With BEEF-vdW, we obtain for As on a lattice site in vanadium (V) (Im-3m) (1/32 substitution) a substitution energy E_sub of -1.2 eV. Calculations on a neutral Ba vacancy (next to 2 Se and 4 Te) in Ba4SeTe3 (Cmmm) (32-atom cell) with DD-r2SCANH (remark: doubtful) yield a M_tot per cell of 2 Bohr magnetons. With DD-RSH-CAM, we obtain for a neutral Sn vacancy (next to 3 S and 3 Se) in Sn3TiS6Se2 (P-3m1) (36-atom supercell) a calculated widest band gap in the vicinity of the Fermi level of 1.452 eV and a calculated energy gap between occupied and unoccupied states of 1.452 eV. With r²SCAN, we obtain for the (10-10) surface of NbCu2 (P63/mmc) (4.2 Å film) an E_vac − EF of 3.9 eV. Calculations on U2OsAl3 (P63/mmc) with mBEEF yield a density of electronic states g(E) within roughly 0.4 eV on either side of the Fermi level of 1.358 states/eV per atom, a spin polarisation in the vicinity of the Fermi level of 67.86 % and a largest local spin magnetic moment μ_spin of 2.507 Bohr magnetons. Calculations on PtMg2SrSi (I4mm) with HSE06 yield a density of electronic states g(E) within roughly 0.4 eV on either side of the Fermi level of 0.317 states/eV per atom. In the lab, Y2Al3Si2 (C2/m) shows a volume of 19.11 Å³/atom (293 K, diffraction). Calculations on Y2Al3Si2 (C2/m) with r2SCAN+SOC yield a cell volume per atom of 19 Å³ per atom. Calculations on Al replacing Hg (next to 1 S and 3 Se) in Hg2Cd4S5Se (P3m1) (1/6 substitution) with vdW-DF-cx (remark: doubtful: it includes the strain energy of another functional's geometry) yield a substitution energy E_sub of -1.4 eV. Calculations on a neutral B vacancy in SrRh2B2N (I4/mmm) (30-atom cell, from the pure elements) with TM (remark: doubtful: it includes the strain energy of another functional's geometry) yield an E_f of 4.1 eV. Calculations on a (010) thin film of Al2GaN3 (≈14-Å-thick layer, film plane {110} in the underlying cubic frame, outermost Al exchanged for B) with HSE06 yield a conduction band minimum below the vacuum level of 3.3 eV. Calculations on ordered SnS0.5Se0.5 (R3m) with HSE06 yield a calculated widest band gap in the vicinity of the Fermi level of 0.543 eV and a calculated energy gap between occupied and unoccupied states of 0.543 eV. Calculations on a neutral Sn vacancy (site 2 of 2) in Sn4ZrSe10 (P-3m1) (relative to the pure elements, supercell of 45 atoms) with MACE-MPA-0+D3(BJ) (machine-learned potential) yield an E_f of 4.1 eV.